LiUO2(AsO4)·4H2O (P4/n): theory against experiment

Volume: calculated: r²SCAN+rVV10 10.54 Å³/atom; r²SCAN+D4 10.65 Å³/atom | experiment: 11.02 Å³/atom (diffraction)